{"compound": "PtNiGe2Si2", "space_group": "R-3m", "system": "uniaxial strain ∥ [0001]: +2.4%, transverse dimensions constant", "method": "optPBE-vdW", "calculated band gap [eV]": 0.0}
{"compound": "thortveitite-type indium disilicate", "system": "-0.8% [010] uniaxial strain", "method": "r²SCAN", "lattice constant a [Å]": 6.659, "lattice constant b [Å]": 8.565, "c-axis lattice parameter [Å]": 4.726, "density [g cm⁻³]": 5.024, "average nearest-neighbor distance [Å]": 1.714, "d_min(In–first shell) [Å]": 2.119, "experiment": "In2Si2O7 (C2/m): a = 6.626, b = 8.604, c = 4.707 Å (single crystal, 300 K, single-crystal X-ray diffraction, on the paper's own axes); unstrained In2Si2O7 (C2/m): density = 5.112 g/cm³"}
{"compound": "Ti2HfNbRu4", "space_group": "P4/mmm", "method": "r²SCAN", "density [g cm⁻³]": 10.41, "average nearest-neighbor distance [Å]": 2.707, "lattice constant a [Å]": 4.430, "c-axis lattice parameter [Å]": 6.268, "average distance from the Hf site to its 8 nearest neighbors [Å]": 2.727}
{"compound": "Mg-Ni-Cu compound Mg4NiCu", "space_group": "I422", "method": "r²SCAN", "density [g cm⁻³]": 3.521, "average nearest-neighbor distance [Å]": 2.649, "lattice constant a [Å]": 6.316, "c-axis lattice parameter [Å]": 5.189, "average distance from the Ni site to its 10 nearest neighbors [Å]": 2.660}
{"compound": "HgZnSeS", "space_group": "Cc", "method": "r2SCAN50", "V/N [Å³ per atom]": 24}
{"compound": "Ge4STe3", "space_group": "R-3m", "method": "GGA-PBEsol", "G_H [GPa]": 45.92, "VRH Young's modulus [GPa]": 109.5, "elastic stiffness constant C11 [GPa]": 117.0, "elastic stiffness constant C12 [GPa]": 24.54, "elastic stiffness constant C13 [GPa]": 38.84, "elastic stiffness constant C33 [GPa]": 96.05}
{"compound": "Ti-Hf-Bi compound Ti2HfBi", "space_group": "P4/mmm", "method": "HSE06", "calculated band gap [eV]": 0.0}
{"compound": "Mg4SeTe3", "space_group": "R3m", "system": "-1.6% biaxial strain in the (0001) plane", "method": "r²SCAN", "lattice constant a [Å]": 4.406, "c-axis lattice parameter [Å]": 44.51, "density [g cm⁻³]": 3.721, "average nearest-neighbor distance [Å]": 2.694, "d_min(Te–first shell) [Å]": 2.752, "maximum first-shell Te–neighbour separation r_max [Å]": 2.791}
{"compound": "D019 YMg3", "method": "r²SCAN", "remark": "without LO-TO splitting", "ω_max(Γ) [cm^-1]": 259}
{"compound": "La-Mg-In compound LaMg6In2", "space_group": "P4/mmm", "method": "vdW-DF3-opt2", "ΔH_f [eV/atom]": -0.2}
{"compound": "rhombohedral potassium niobate", "method": "r2SCAN+D3(BJ)", "V/N [Å³ per atom]": 13, "experiment": "KNbO3 (P4mm): volume = 12.98 Å³/atom (diffraction)"}
{"compound": "BaAuSi (barium gold silicide)", "space_group": "Pmma", "method": "r²SCAN", "room-temperature resistivity [micro-ohm cm]": 33}
{"compound": "TaNb2W2Mo", "space_group": "Amm2", "method": "PET-OMAD-S (machine-learned potential)", "wavenumber of the lowest-lying optical phonon at the Brillouin zone centre (negative if imaginary) [cm^-1]": 112.9}
{"compound": "In2S2Te", "space_group": "Immm", "method": "GGA-PBEsol", "ΔH_f [eV/atom]": -0.4}
{"compound": "IrRhHgGa", "space_group": "F-43m", "method": "GGA-PBEsol", "remark": "without LO-TO splitting", "ω_max(Γ) [cm^-1]": 180}
{"compound": "Y-Ag-Ga compound Y3Ag2Ga", "space_group": "P4/mmm", "method": "PET-OMat-S (machine-learned potential)", "ΔH_f [eV/atom]": -0.4}
{"compound": "CuYO2 (copper yttrium oxide)", "space_group": "C2/m", "method": "GGA-PBEsol", "V/N [Å³ per atom]": 15}
{"compound": "Sc-Zn compound ScZn5", "space_group": "F-43m", "method": "PET-OMat-S (machine-learned potential)", "elastic stiffness constant C11 [GPa]": 53.87, "elastic stiffness constant C12 [GPa]": 79.85, "elastic stiffness constant C44 [GPa]": 18.13}
{"compound": "Li2SiSe3", "space_group": "Cc", "method": "r2SCAN+D3(BJ)-ATM", "remark": "doubtful: it includes the strain energy of another functional's geometry", "ΔH_f [eV/atom]": -1.0}
{"compound": "Pt3MoSe2Te6", "space_group": "P3m1", "method": "r2SCAN+rVV10", "wavenumber of the lowest-lying optical phonon at the Brillouin zone centre (negative if imaginary) [cm^-1]": 14.63}
{"compound": "AlGaSe5 (aluminum gallium selenide)", "space_group": "I-4", "method": "HSE06", "V/N [Å³ per atom]": 25}
{"compound": "Ga2AlAs3 (gallium aluminum arsenide)", "space_group": "I-4m2", "method": "AM05", "V/N [Å³ per atom]": 23}
{"compound": "Nb2WVC4 (niobium tungsten vanadium carbide)", "space_group": "Cm", "method": "GGA-PBEsol", "bulk elastic modulus [GPa]": 312}
{"compound": "CsAcF4", "space_group": "P4/mmm", "system": "+1% uniaxial strain along [001]", "method": "TASK", "calculated minimum direct band gap [eV]": 9.174}